r²SCAN+rVV10 predicts that VCo2Al (Fm-3m, No. 225) has a density of states within about 0.4 eV of the Fermi level of 0.363 states/eV per atom, a spin polarisation near the Fermi level of 89.43 % and a largest spin moment on one atom of 1.108 μB. Experiment gives it an ordered moment of 0.92 μB (for Co).
r²SCAN predicts that Ti3Cu4 (I4/mmm) has a lattice constant a of 3.114 Å, a lattice constant c of 19.78 Å, a density of 6.887 g/cm³, a mean distance to the nearest neighbour of 2.574 Å, a shortest distance from Cu to its first shell of neighbours of 2.537 Å and a longest distance from Cu to its first shell of neighbours of 3.114 Å. When it is measured, a = 3.13, c = 19.94 Å (tetragonal).
r²SCAN predicts that In2AlP3 (P-3m1, No. 164) (ε_biax = -2% in the (0001) plane) has a theoretical band gap of 0.0 eV.
GGA-PBEsol gives Hf2WPd (Cmmm, No. 65) (remark: doubtful: it relaxed to a cell whose proportions differ from the given one's by over 8%) a volume of 18 Å³ per atom.
GGA-PBEsol predicts that ordered In0.25Ga0.75P0.25Sb0.75 (P3m1, No. 156) (uniaxial [1-100] strain of -1%) has a density of states within about 0.2 eV of the Fermi level of 0.085 states/eV per atom, an energy relative to the unstrained cell of 0.586 meV/atom and a uniaxial stress, positive in tension of -0.699 GPa.
GFN1-xTB (tight binding) predicts that ordered AlP0.5As0.5 (P3m1, No. 156) (ε_biax = +1.2% in the (0001) plane) (remark: without LO-TO splitting) has a highest zone-center phonon frequency of 383 cm⁻¹.
LDA gives Pd2CuSn2 (P-3m1) a density of states within about 0.2 eV of the Fermi level of 0.285 states/eV per atom.
GGA-PBEsol predicts that YAgTe2 (P2/m) has a mean electron effective mass of 0.27 electron masses.
r²SCAN+D3(BJ)-ATM predicts that Y2InCu3O6 (C2/m) has a highest zone-centre vibration of the computed cell of 678.8 cm⁻¹.
PET-MAD-S 1.6+D3(BJ) (machine-learned potential) gives CaAlBiO (P63mc) a volume of 22 Å³ per atom.
GGA-PBEsol gives CdAlPSe (R3m) an elastic Debye temperature of 295.6 K.
r²SCAN gives Sn7C (Pmm2, No. 25) (remark: without LO-TO splitting) a highest zone-center phonon frequency of 498 cm⁻¹.
r²SCAN predicts that Bi2Te2O7 (C2/m, No. 12) has a mean electron effective mass of 0.69 electron masses.
WC+U gives NiO (R-3m, No. 166) a net magnetic moment of 0.0 μB per atom.
PET-OMat-S (machine-learned potential) predicts that ScNiCuZn (F-43m, No. 216) has a shear modulus (Hill average) of 27.56 GPa, a Young's modulus (Hill average) of 76.39 GPa, an elastic constant C11 of 161.8 GPa, an elastic constant C12 of 91.97 GPa, an elastic constant C13 of 80.54 GPa and an elastic constant C33 of 174.9 GPa.
HSE predicts that RuCuZn2 (Fm-3m, No. 225) has a lowest optical phonon at the zone centre (negative if imaginary) of 164.4 cm⁻¹.
HSE predicts that Pd3In (Pm-3m) (+2% uniaxial strain along [001]) has a theoretical band gap of 0.0 eV.
r²SCAN gives NaAlAsH (P63mc, No. 186) a lowest optical phonon at the zone centre (negative if imaginary) of 60.03 cm⁻¹, a mean electronic relative permittivity of 5.742, a long-wavelength refractive index (mean over directions) of 2.396 and a birefringence (extraordinary less ordinary index) of -0.444.
HSE12 predicts that TlNaTeBr4Cl2 (C2, No. 5) has a theoretical band gap of 3.1 eV.
r²SCANh gives α-V2O5 (Pmmn, No. 59) ((100) plane strained biaxially by +3%, remaining dimensions unchanged) a theoretical smallest direct gap of 3.456 eV. As measured, unstrained V2O5 (Pmmn) has a smallest direct gap of 2.3 eV (powder, diffuse reflectance).
HSE06+D3(BJ) predicts that 2H-SnS2 (P-3m1) has a theoretical smallest direct gap of 2.781 eV. In experiments on it, the smallest direct gap is 2.88 eV (optical measurement).
LDA predicts that Nb2TaMo (Fm-3m) has a density of states within about 0.2 eV of the Fermi level of 1.102 states/eV per atom and a mean Fermi velocity of 5.823 10⁵ m/s.
LDA predicts that Hf2PtS3Se3 (P3m1) has a theoretical band gap of 0.2 eV.
HSE gives BaScAgSe3 (Cmcm, No. 63) (remark: without LO-TO splitting) a highest zone-center phonon frequency of 229 cm⁻¹.
GGA-PBEsol gives Sr2PtSe (P4/mmm, No. 123) (remark: doubtful) a mean electronic relative permittivity of 8.603 and a long-wavelength refractive index (mean over directions) of 2.933.
PET-MAD-S 1.6 (machine-learned potential) gives InGa2N3 (Imm2, No. 44) ((100) plane strained biaxially by +2%, remaining dimensions unchanged) an energy relative to the unstrained cell of 12.74 meV/atom and a mean in-plane stress, positive in tension of 7.713 GPa.
AM05 gives α-Sr2VO4 (I4/mmm, No. 139) a density of states within about 0.2 eV of the Fermi level of 0.325 states/eV per atom, a spin polarisation near the Fermi level of 82.02 % and a largest spin moment on one atom of 0.748 μB.
r²SCAN predicts that TiAl5 (C2/m, No. 12) (remark: without LO-TO splitting) has a highest zone-center phonon frequency of 351 cm⁻¹.
MACE-MPA-0 (machine-learned potential) gives Au3Cu5 (Cmmm, No. 65) (ε_biax = +2.4% in the (001) plane) an energy relative to the unstrained cell of 5.145 meV/atom and a mean in-plane stress, positive in tension of 2.195 GPa.
PET-OMat-S (machine-learned potential) gives ScNi5 (F-43m, No. 216) (remark: without LO-TO splitting) a highest zone-center phonon frequency of 392 cm⁻¹.
r²SCAN gives zinc-blende GaN a bulk modulus of 197 GPa. In experiments on GaN (hexagonal), the bulk modulus is 210 GPa (derived from measured elastic constants, Brillouin scattering).
GGA-PBEsol gives Sn2PbSi5 (Cm) a lowest optical phonon at the zone centre (negative if imaginary) of 42.49 cm⁻¹.